Computed values

* bcc SF6 [Im-3m], at 4 GPa: HSE06+D3 calculated band gap 9.45 eV
* Fe2LaGe2 [#139]: HSEsol calculated band gap 0.00 eV; vs measured: band gap 0 eV (a metal, no gap)
* InPdRuCd [#216]: HISS+SOC calculated band gap 0.00 eV
* Zn3MgSe3Te [#38], +3% biaxial strain parallel to (001), zero out-of-plane strain: DFT (LDA) calculated band gap 0.94 eV